DFT results

Hf3B2 (No. 127) | HSE | ΔHf -0.44 eV atom⁻¹
isoferroplatinum (FePt3), -0.8% uniaxial strain along [111] | r²SCAN (remark: not the ground state) | V/N 14.7 Å³/atom; vs lab value: unstrained FePt3 (Pm-3m): volume 14.42 Å³/atom (diffraction)
IrCo3 (Imm2), -1.6% biaxial strain in the (001) plane | MACE-MPA-0 (machine-learned potential) | V/N 11.7 Å³/atom
Ga4Al3InAs6Sb2 (No. 8), -1.2% uniaxial strain along [100] | GGA-PBEsol | V/N 24.9 Å³/atom
GeSiO4 (I41md), -3% biaxial strain in the (001) plane | GW (G0W0 from PBE) | computed band gap Eg 6.18 eV
Au7Ge (Fm-3m) | r²SCAN | ΔHf 0.08 eV atom⁻¹
tetragonal LaNbO4 | HSE | me* 1.98 m_0
C6H12Se2 (No. 2), at 2 GPa | rVV10 | me* 2.24 m_0
Sc2VNiO6 (P21/c) | HSE | total magnetic moment per atom 0.30 μB per atom
V2MoSe6 (No. 187) | HSE | largest local magnetic moment (spin contribution) 1.288 Bohr magnetons
HfTiCoIn (P4mm), +2% uniaxial strain along [110], other dimensions held | SOGGA | total magnetic moment per atom 0.08 μB per atom
MgInSnSb (No. 99) | BLYP | ΔHf -0.01 eV atom⁻¹
TaTiCo3Cu (No. 160), +0.8% uniaxial strain along [0001] | EAM (force field) | E_strain 0.497 meV/atom | applied uniaxial stress (σ > 0 for tension) 1.560 GPa
Cu2ZnSiSe4 (Pmn21), -1% biaxial strain in the (010) plane | HSE | V/N 21.3 Å³/atom
HfFePb (Pnma) | PBEsol+DMFT | largest long-lived d-shell local moment in the paramagnetic state 0.500 Bohr magnetons | largest instantaneous d-shell magnetic moment 1.825 Bohr magnetons | quasiparticle mass enhancement 1/Z 1.486
hexagonal-diamond Ge (P63/mmc) | N12 | V/N 22.8 Å³/atom; vs lab value: Ge (Fd-3m): volume 22.63 Å³/atom (diffraction)
Ni12AlP3 (No. 123), at 12 GPa | PBEsol+DMFT | computed band gap Eg 0.00 eV
AgAu (Pmma) | DFT-LDA | V/N 16.4 Å³/atom
InAg2Sn4 (No. 12), on the lattice of PdAg2Sn4 | rev-vdW-DF2 | computed band gap Eg 0.00 eV
MnIr4CuGe2 (P4/mmm) | r²SCAN (remark: not the ground state) | density of states N(E) averaged over approximately EF ± 0.4 eV 0.311 states/eV per atom | largest local magnetic moment (spin contribution) 3.881 Bohr magnetons
δ-AuSn, -1.5% uniaxial strain along [0001] | r²SCAN | density of states N(E) averaged over approximately EF ± 0.2 eV 0.313 states/eV per atom | ⟨vF⟩ 12.10 10⁵ m/s
In7AlP8 (No. 25) | PET-MAD-S 1.6 (machine-learned potential) | V/N 21.1 Å³/atom
MnCu5P (No. 123) | HSE | computed band gap Eg 0.00 eV
wolframite InTaO4 (No. 13), +0.5% biaxial strain in the (001) plane | GGA-PBEsol | computed band gap Eg 3.56 eV
Sr2AuCuP2 (No. 187) | LAK (remark: doubtful: it includes the strain energy of another functional's geometry) | ΔHf -0.93 eV atom⁻¹
La6Bi3PTe2 (No. 12) | MS-PBEl (remark: doubtful: it includes the strain energy of another functional's geometry) | ΔHf -1.40 eV atom⁻¹
Lu2YAlO6 (No. 148) | MS2 | me* 0.44 m_0
CdZn3Se4 (No. 121) | r²SCAN | V/N 24.0 Å³/atom
C3H3N7O3 (No. 2), +1.6% biaxial strain in the (100) plane, other dimensions held | HSE06+D3 | me* 8.41 m_0
Ca6AlSnO2 (No. 225), +3% biaxial strain in the (001) plane | HSE | computed band gap Eg 0.00 eV
wurtzite AlAs | AM05 | harmonic mean of the directional hole effective masses 0.297 m_0
TiPd2Ag4 (No. 12), at 5 GPa | r²SCAN | largest Ti–ligand distance in the first coordination shell 2.917 Å | ΔV/V0 -3.548 %